Calculated properties

## LiNiBr4 in I-4
DFT-HSE06 results
remark: not the ground state
lowest optical phonon frequency at Γ (imaginary shown as negative): 30.72 cm^-1

## RbBe4As3 in P4/mmm
evGW@r2SCAN results
calculated bandgap: 1.34 eV

## Au1 Cs1 Se2 Zn1 in Cmme, #67, strained +1.12% in shear between [001] and [100]
MACE-MPA-0 (machine-learned potential) results
strain energy Es: 0.129 meV/atom
shear component of the stress tensor: 0.117 GPa

## Pd3 Zn1 in R-3m, #166
DFT-r2SCAN results
cell length a: 5.481 Å
c: 6.695 Å
crystallographic density Dx: 11.00 g/cm^3
average nearest-neighbor distance: 2.736 Å
avg. distance from Zn to its 12 NNs: 2.738 Å

## K1 N1 O2 in Cm, #8
MACE-MPA-0 (machine-learned potential) results
cell volume per atom: 19.6 Å^3/atom
lab value: volume = 18.41 Å³/atom (diffraction)

## Ag2 Cl6 Na1 Sc1 in R-3, #148
DFT-r2SCAN results
remark: doubtful
directionally averaged hole effective mass (harmonic mean): 2.458 m_0

## F6 K1 Ta1 in P4₂/mcm, #132, fixed AgTaF₆ cell
HISS+SOC results
calculated Eg^dir: 9.661 eV

## BaCuZnIn in R3m
PET-OMAD-S (machine-learned potential) results
bulk modulus: 43 GPa